rhombohedral MgCdZn5Te7 [R3m]
functional: PBEsol
lowest q = 0 optical phonon frequency ν_opt (minus sign if imaginary): 18.42 cm-1

hexagonal HfBe2 [P6/mmm]
functional: vdW-DF3-opt2
volume per atom: 12.9 A^3/atom

trigonal CoCu2In2 [P3m1], under an applied pressure of 8 GPa
functional: BLYP
remark: doubtful
magnetic moment per atom: 0.05 μB per atom

tetragonal Pb5S2Se3 [I4/mmm]
functional: CAM-B3LYP+SOC
computed direct band gap: 2.389 eV

monoclinic Ba2LaBiO6 [C2/m]
functional: HSE12
volume per atom: 16.8 A^3/atom

Zr3Ti3SiAs2 [P-62m]
functional: PBEsol
remark: without LO-TO splitting
highest optical phonon frequency at Γ: 454 cm-1

MgZnO2 [P3m1]
functional: PET-OMat-S (machine-learned potential)
volume per atom: 12.3 A^3/atom

tetragonal Ca2LaSc [P4mm], lattice fixed to that of Ca2LaY
functional: LDA
electronic density of states near the Fermi level (within about 0.2 eV): 1.352 states/eV per atom
average Fermi velocity: 1.457 10⁵ m/s

cubic Cs2RbRhCl6 [Fm-3m]
functional: PET-MAD-S 1.6 (machine-learned potential)
volume per atom: 31.7 A^3/atom

YRu2Cu2C [P4/mmm], on the lattice of YRu2Zn2C
functional: HSE06
computed Eg: 0.00 eV

tetragonal WCuNi2 [I-4m2], lattice fixed to that of WPtNi2
functional: LDA
magnetic moment per atom: 0.00 μB per atom

rhombohedral Ni2PtAg3Bi6 [R-3]
functional: r2SCAN
volume per atom: 23.3 A^3/atom

NbO2 [R3m]
functional: vdW-DF-cx
volume per atom: 12.7 A^3/atom
experiment: NbO2 (I41/a): volume = 11.72 Å³/atom (diffraction)

orthorhombic Mg2CdS2Se [Cmc2_1]
functional: r2SCAN
remark: without LO-TO splitting
highest optical phonon frequency at Γ: 345 cm-1

AgPd2Pt5 [Amm2]
functional: r2SCAN-L
volume per atom: 15.8 A^3/atom

RbYIn2F6 [R3], at 1.5 GPa
functional: HSE06
volume per atom: 20.2 A^3/atom